DFT results

crystal  space group  lab value  theory  result
NaAgGa2O4  P-3m1, #164  -  hybrid DFT (HSE06)  calculated smallest direct band-gap energy Eg,dir 4.08 eV; calculated energy gap including spin-orbit interaction 2.83 eV
SrMgF4  Cmc21, #36  -  hybrid DFT (HSE06)  calculated smallest direct band-gap energy Eg,dir 9.15 eV
K2PbF4  Pbam, #55  -  hybrid DFT (HSE06)  calculated smallest direct band-gap energy Eg,dir 5.78 eV
rocksalt CaSe  -  smallest direct gap = 4.9 eV (at an unstated temperature)  hybrid DFT (HSE06)  calculated smallest direct band-gap energy Eg,dir 4.03 eV
NaAlSiO4  P21/m, #11  -  DFT (r2SCAN)  calculated smallest direct band-gap energy Eg,dir 6.14 eV
W2TeS3  P3m1  -  hybrid DFT (HSE06)  calculated smallest direct band-gap energy Eg,dir 1.33 eV; calculated energy gap including spin-orbit interaction 0.75 eV
Na6Ca3U2O12  C2, #5  -  hybrid DFT (HSE06)  calculated smallest direct band-gap energy Eg,dir 3.79 eV
MgGa2SiN4  I-42m, #121  -  hybrid DFT (HSE06)  calculated smallest direct band-gap energy Eg,dir 4.37 eV
P4O7Se  P-1, #2  -  HSE06+D3  calculated smallest direct band-gap energy Eg,dir 4.76 eV; calculated density 2.81 g cm⁻³; energy above the lowest-energy combination of other phases 90 meV/atom
Sc4In2O9  P-3c1, #165  -  hybrid DFT (HSE06)  calculated smallest direct band-gap energy Eg,dir 5.43 eV
MgZr2O5  Cmcm  -  hybrid DFT (HSE06)  calculated smallest direct band-gap energy Eg,dir 6.17 eV
SrCaSi  Pnma, #62  -  hybrid DFT (HSE06)  calculated smallest direct band-gap energy Eg,dir 0.84 eV